crystal & symmetry & system & experiment & functional & remark & result \\
\hline
urea phase IV (CH$_4$N$_2$O) & - & P = 2 GPa & - & rVV10 & without LO-TO splitting & ω$_{max}$(Γ) 3479 cm^-1 \\
V$_3$S$_2$Se$_4$ & P3m1, no. 156 & same cell size and shape as Mo$_3$S$_2$Se$_4$ & - & rev-vdW-DF2 & - & density of electronic states g(E) within roughly 0.2 eV on either side of the Fermi level 0.494 states/eV per atom; maximum local spin moment 0.795 Bohr magnetons \\
V$_2$Rh$_3$Pt & Cmmm, no. 65 & applied [010]–[001] shear of +1.5% & - & AM05 & - & density of electronic states g(E) within roughly 0.2 eV on either side of the Fermi level 0.997 states/eV per atom \\
C5H5N3S & P-1 & - & - & r²SCAN+rVV10 & - & cell volume per atom 10 Å3/atom \\
CaAg$_2$PbSSe$_3$ & P1, no. 1 & P = 1 GPa & - & PET-MAD-S 1.6 (machine-learned potential) & - & cell volume per atom 25 Å3/atom \\
InGa$_4$N$_3$Sb$_2$ & Imm2, no. 44 & - & - & DFT (r2SCAN) & - & enthalpy of formation -0.1 eV/atom \\
Ba$_4$ZnAg$_2$Al & C2, no. 5 & - & - & DFT (r2SCAN) & - & cell volume per atom 36 Å3/atom \\
PdNiSn & P4/nmm, no. 129 & - & - & SevenNet-l3i5 (machine-learned potential) & - & cell volume per atom 16 Å3/atom \\
L21 NbRu$_2$Al & - & - & - & DFT-PBEsol & - & enthalpy of formation -0.6 eV/atom \\
Ti$_2$Ru$_7$ & Fmmm, no. 69 & +0.5% [001] uniaxial strain & - & r²SCAN+SOC & - & density of electronic states g(E) within roughly 0.2 eV on either side of the Fermi level 1.205 states/eV per atom \\
Ga$_5$Al$_2$Sb$_7$ & I$\bar{4}$m2, no. 119 & +1.2% [001] uniaxial strain & - & hybrid DFT (HSE06) & - & cell volume per atom 29 Å3/atom \\
Ge$_2$As$_2$Te$_5$ & P$\bar{3}$m1, no. 164 & - & - & B3LYP & - & calculated electronic band gap 1.0 eV \\
Cu2Mo2O7 & P-1 & - & - & DFT (r2SCAN) & doubtful & static k value 20 \\
Pt$_2$NiAl$_3$ & R3m, no. 160 & - & - & DFT (r2SCAN) & - & density of electronic states g(E) within roughly 0.2 eV on either side of the Fermi level 0.453 states/eV per atom \\
In$_2$SeS & P$\bar{6}$m2, no. 187 & +2% (0001) biaxial strain, out-of-plane dimension fixed & - & r²SCAN+D4 & - & calculated lowest direct band-gap energy E$_{dir}$ 0.716 eV \\
BaCoO$_2$ & Cmme, no. 67 & (010) in-plane biaxial strain of -0.75% & unstrained BaCoO2 (P3121): volume 16.62 Å³/atom (diffraction) & rigid-ion Morse (force field) & - & cell volume per atom 15 Å3/atom \\
ZrSi$_2$ & P6$_2$22, no. 180 & - & ZrSi2 (Cmcm): volume 16.71 Å³/atom (diffraction) & DFT (r2SCAN) & - & cell volume per atom 17 Å3/atom \\
Sr$_2$Ni$_3$ZnGe$_4$ & P$\bar{4}$m2, no. 115 & - & - & DFT-PBEsol & - & enthalpy of formation -0.5 eV/atom \\
VCu$_8$ & I4/mmm, no. 139 & - & - & DFT (LDA) & doubtful: it includes the strain energy of another functional's geometry & enthalpy of formation 0.2 eV/atom \\
CsCr$_5$Se$_8$ & C2/m, no. 12 & P = 2 GPa & - & DFT (r2SCAN) & - & longest Cr–neighbour distance in the first coordination sphere 2.644 Å; change in cell volume -3.539 % \\
Mn3MgSeSTe2 & #8 & - & - & MACE-MPA-0 (machine-learned potential) & - & lowest ω$_{opt}$(Γ) (< 0 if imaginary) 46.48 cm^-1 \\
MnCo$_3$Pt$_2$Ni$_2$ & P$\bar{4}$m2, no. 115 & - & - & DFT (LDA) & - & density of electronic states g(E) within roughly 0.2 eV on either side of the Fermi level 1.220 states/eV per atom; spin polarisation in the vicinity of the Fermi level -20.92 %; maximum local spin moment 3.200 Bohr magnetons \\
CdSnAsP & Ama2, no. 40 & C2-type order, 58% pairs of dissimilar atoms & - & DFT-PBEsol & - & enthalpy of formation -0.1 eV/atom \\
LiLa2RuO6 & P21/c & +1% uniaxial strain along [100] & - & DFT (r2SCAN) & - & longest Ru–neighbour distance in the first coordination sphere 1.961 Å; mean strain normal to the load axis -0.344 % \\